DFT results

ordered BaS0.8Se0.2 (space group C2/m, No. 12) by r²SCAN → enthalpy of formation -2.4 eV per atom
ordered In0.2Ga0.8As (space group Imm2, No. 44) by GFN1-xTB (tight binding) → atomic volume 24 Å^3/atom
Ba2ZrSnO6 (space group Fm-3m) by HSE06 → computed Eg (direct) 5.919 eV; vs experiment: BaZr0.5Sn0.5O3 (alloy, Pm-3m): band gap 4.2 eV (UV-vis diffuse reflectance at room temperature)
Cu2CaSi2N (space group Fmmm, No. 69) by HSE12 → DOS within ~0.4 eV of EF 0.214 states/eV per atom